PET-OMat-S+D3(BJ) (machine-learned potential) predicts that fluorine [#87] (under 2 GPa pressure) (remark: without LO-TO splitting) has a maximum zone-center phonon frequency (no LO-TO splitting) of 963 cm⁻¹. HSE06 hybrid DFT predicts that GaAl5SbAs5 [#156] ((0001) biaxial strain, ε = -1.5%) (remark: without LO-TO splitting) has a maximum zone-center phonon frequency (no LO-TO splitting) of 399 cm⁻¹. HSE06 hybrid DFT gives tetragonal platinum monosulfide (-1.5% strain along the [100] axis, no transverse cell relaxation) (remark: without LO-TO splitting) a maximum zone-center phonon frequency (no LO-TO splitting) of 490 cm⁻¹. r2SCAN meta-GGA gives Hg6S2SeTe3 [#156] (remark: without LO-TO splitting) a maximum zone-center phonon frequency (no LO-TO splitting) of 250 cm⁻¹. r2SCAN meta-GGA gives Ti4ZnInN2 [#187] ([1-100] axis strained uniaxially by -3%) (remark: without LO-TO splitting) a maximum zone-center phonon frequency (no LO-TO splitting) of 630 cm⁻¹. DFT (PBEsol) predicts that BaSr2O3 [#71] (remark: without LO-TO splitting) has a maximum zone-center phonon frequency (no LO-TO splitting) of 482 cm⁻¹. optB88-vdW predicts that MgHfPd2 [#225] (remark: without LO-TO splitting) has a maximum zone-center phonon frequency (no LO-TO splitting) of 266 cm⁻¹. HSEsol gives Na2GeN2 [I4/mmm] (-0.75% biaxial strain in the (100) plane) (remark: without LO-TO splitting) a maximum zone-center phonon frequency (no LO-TO splitting) of 1020 cm⁻¹. DFT (PBEsol) gives WMoRh2 [#65] (remark: without LO-TO splitting) a maximum zone-center phonon frequency (no LO-TO splitting) of 240 cm⁻¹. In the lab, KNbO3 (orthorhombic perovskite, Amm2) shows a highest zone-centre phonon of 600 cm⁻¹ (ceramic, 300 K, Raman). r2SCAN meta-GGA predicts that potassium niobium oxide [#99] (remark: without LO-TO splitting) has a maximum zone-center phonon frequency (no LO-TO splitting) of 619 cm⁻¹. HSE06 hybrid DFT predicts that Ag3Tl2BiO6 [#12] ((100) biaxial strain, ε = -0.8%) (remark: without LO-TO splitting) has a maximum zone-center phonon frequency (no LO-TO splitting) of 556 cm⁻¹. r2SCAN meta-GGA gives TaVSn2 [#107] (remark: without LO-TO splitting) a maximum zone-center phonon frequency (no LO-TO splitting) of 224 cm⁻¹. SevenNet-0 (machine-learned potential) gives NaIrTe2 [#164] (remark: without LO-TO splitting) a maximum zone-center phonon frequency (no LO-TO splitting) of 141 cm⁻¹. When Si0.75Ge0.25 (diamond-type random alloy, Fd-3m) is measured, the highest zone-centre phonon is 502 cm⁻¹ (film, 300 K, Raman scattering). DFT (PBEsol) gives GeSi3 [#10] (remark: without LO-TO splitting) a maximum zone-center phonon frequency (no LO-TO splitting) of 495 cm⁻¹. r2SCAN meta-GGA gives MgGaAlSeS2Te [P1] (+1.6% biaxial strain in the (001) plane, other dimensions held) (remark: without LO-TO splitting) a maximum zone-center phonon frequency (no LO-TO splitting) of 425 cm⁻¹. In experiments on unstrained ZrS3 (P21/m), the highest zone-centre phonon is 529 cm⁻¹ (298 K, Ag mode, Raman). DFT-LDA gives zirconium trisulfide [#11] ([100] axis strained uniaxially by -1%) (remark: without LO-TO splitting) a maximum zone-center phonon frequency (no LO-TO splitting) of 503 cm⁻¹. DFT (PBEsol) predicts that Ag2NiAl3 [#123] (remark: without LO-TO splitting) has a maximum zone-center phonon frequency (no LO-TO splitting) of 341 cm⁻¹. CHGNet 0.3.0 (machine-learned potential) gives Hf3CO2 [#71] ((001) biaxial strain, ε = +2%) (remark: without LO-TO splitting) a maximum zone-center phonon frequency (no LO-TO splitting) of 578 cm⁻¹. PET-OMat-S+D3(BJ) (machine-learned potential) gives MoSiGe [#153] (under 9 GPa pressure) (remark: without LO-TO splitting) a maximum zone-center phonon frequency (no LO-TO splitting) of 392 cm⁻¹. r2SCAN meta-GGA predicts that Rb2YScS4 [P2/m] (remark: without LO-TO splitting) has a maximum zone-center phonon frequency (no LO-TO splitting) of 298 cm⁻¹. HSE06 hybrid DFT predicts that LiFeO3 [#148] (remark: without LO-TO splitting) has a maximum zone-center phonon frequency (no LO-TO splitting) of 666 cm⁻¹. SevenNet-0 (machine-learned potential) predicts that CaMgAu2Sn [#119] (lattice fixed to that of SrMgAu2Sn) (remark: without LO-TO splitting) has a maximum zone-center phonon frequency (no LO-TO splitting) of 186 cm⁻¹. DFT (PBEsol) predicts that HfCoNiSi3 [#160] (under 2 GPa pressure) (remark: without LO-TO splitting) has a maximum zone-center phonon frequency (no LO-TO splitting) of 354 cm⁻¹. DFT-LDA gives ZrNiCuSi2 [I-4m2] (remark: without LO-TO splitting) a maximum zone-center phonon frequency (no LO-TO splitting) of 522 cm⁻¹. r2SCAN meta-GGA gives PbSiN2 [#122] (remark: without LO-TO splitting) a maximum zone-center phonon frequency (no LO-TO splitting) of 973 cm⁻¹. DFT (PBEsol) predicts that Ta5Au [#65] (remark: without LO-TO splitting) has a maximum zone-center phonon frequency (no LO-TO splitting) of 184 cm⁻¹. r2SCAN meta-GGA gives BaMg2Cu2 [#139] ([001] axis strained uniaxially by +1.5%) (remark: without LO-TO splitting) a maximum zone-center phonon frequency (no LO-TO splitting) of 248 cm⁻¹. r2SCAN meta-GGA predicts that BaLaCuO4 [I4mm] (+3% biaxial strain in the (001) plane, other dimensions held) (remark: without LO-TO splitting) has a maximum zone-center phonon frequency (no LO-TO splitting) of 477 cm⁻¹. Experiment gives CaZrF6 (Fm-3m) a highest zone-centre phonon of 637 cm⁻¹ (powder, 295 K, micro-Raman). DFT (PBEsol) gives cubic calcium hexafluorozirconate (remark: without LO-TO splitting) a maximum zone-center phonon frequency (no LO-TO splitting) of 622 cm⁻¹. DFT (PBEsol) gives CrRh4 [I4/mmm] (remark: without LO-TO splitting) a maximum zone-center phonon frequency (no LO-TO splitting) of 277 cm⁻¹. PET-OMAD-S (machine-learned potential) gives BaMgBiF [P4/nmm] (remark: without LO-TO splitting) a maximum zone-center phonon frequency (no LO-TO splitting) of 258 cm⁻¹. r2SCAN meta-GGA gives orthorhombic palladium monosilicide ((100) biaxial strain, ε = -2.4%) (remark: without LO-TO splitting) a maximum zone-center phonon frequency (no LO-TO splitting) of 389 cm⁻¹.